{"formula": "IrCa4O6", "sg": "R-3c, #167", "xc": "DFT-r2SCAN", "volume [Å³/atom]": 12.7, "measured": "volume 12.59 Å³/atom (293 K, diffraction)"}
{"formula": "ZrSrP2", "sg": "R-3m, #166", "xc": "DFT-r2SCAN", "free path beyond which half of the heat is carried at 300 K by the Boltzmann equation in r2SCAN [nm]": 28.3, "share of the heat-carrying phonons' scattering that is by four-phonon collisions at 300 K by the Boltzmann equation in r2SCAN [%]": 6.0}
{"formula": "RuLu2", "sg": "I4/mcm, #140", "xc": "DFT-r2SCAN", "density [g/cm³]": 11.16, "energy above competing phases [meV/atom]": 26, "cohesive energy [eV/atom]": 5.40, "states at Fermi level [per eV per atom]": 0.49}
{"formula": "IrSb", "sg": "P63/mmc", "xc": "DFT-r2SCAN", "formation energy [eV/atom]": -0.23}
{"formula": "(01-1)-oriented Na2H4Te2O7 surface", "sg": "P-1, #2", "xc": "r²SCAN+rVV10", "surface energy [J/m2]": 0.48}
{"formula": "BiGa2AlB4O12", "sg": "C2, #5", "xc": "DFT-r2SCAN", "lattice thermal conductivity along a at 300 K by the Boltzmann equation in r2SCAN [W/(m K)]": 6.22, "lattice thermal conductivity along b at 300 K by the Boltzmann equation in r2SCAN [W/(m K)]": 6.31, "lattice thermal conductivity along c at 300 K by the Boltzmann equation in r2SCAN [W/(m K)]": 6.33, "free path beyond which half of the heat is carried at 300 K by the Boltzmann equation in r2SCAN [nm]": 20.2, "mean lattice thermal conductivity with one isotope of each element at 300 K by the Boltzmann equation in r2SCAN [W/(m K)]": 6.33, "share of the heat-carrying phonons' scattering that is by four-phonon collisions at 300 K by the Boltzmann equation in r2SCAN [%]": 6.1}
{"formula": "chalcopyrite GaAgTe2", "xc": "r²SCAN, without spin-orbit coupling, over all directions", "electron effective mass [m_e]": 0.09}
{"formula": "GaIrSr2", "sg": "Amm2, #38", "xc": "DFT-r2SCAN", "magnetic moment [μB/atom]": 0.00}